Computed values

At the HSE06@PBE level, rubidium platinum carbide (Rb₂PtC₂) (P-3m1, No. 164) shows a theoretical bandgap of 1.9 eV.
According to HSE, brucite MgH₂O₂ (P-3m1, No. 164) has a theoretical bandgap of 6.4 eV.
In the lab, BP (F-43m) shows a band gap of 2.0 eV (300 K). According to HSE, BP (P-6m2) has a theoretical bandgap of 1.1 eV.
At the rev-vdW-DF2 level, LiCd2P2 (I4/mmm) (on the lattice of LiCu2P2) shows a theoretical bandgap of 0.0 eV.
Measurements on unstrained LiI (Fm-3m) find a band gap of 5.9 eV. At the GW (G₀W₀@PBE) level, rock-salt LiI (uniaxial ε_[001] = +2%, ε_⊥ = 0) shows a theoretical bandgap of 6.0 eV.
Experiment gives KLaS2 (R-3m) a band gap of 3.82 eV (doped, band edge in photoluminescence excitation). According to PBEsol+D3(BJ), potassium lanthanum sulfide (KLaS₂) (R-3m, No. 166) has a theoretical bandgap of 2.5 eV.
At the HSE level, lithium mercury arsenide (LiHgAs) (F-43m, No. 216) shows a theoretical bandgap of 0.0 eV.
At the rev-vdW-DF2 level, B₂NAs (P-4m2, No. 115) (remark: doubtful: the gap is so narrow that the bands may be crossed or inverted) shows a theoretical bandgap of 0.1 eV.
At the HSE06@PBE level, CdZn₂S₂Se (I-4m2, No. 119) shows a theoretical bandgap of 2.4 eV.
According to GGA-PBE, YMgGe (P63/mmc) (on the lattice of YAuGe) has a theoretical bandgap of 0.0 eV.
According to DFT-LDA, Al₄PN₃ (R3m, No. 160) has a theoretical bandgap of 0.0 eV.
Experimentally, unstrained LiO (P63/mmc) has an optical gap of 3.0 eV (powder, 295 K, UV/Vis diffuse reflectance). At the GGA-PBE level, hexagonal LiO (P63/mmc) (+3% biaxial strain in the (11-20) plane, other dimensions held) shows a theoretical bandgap of 2.1 eV.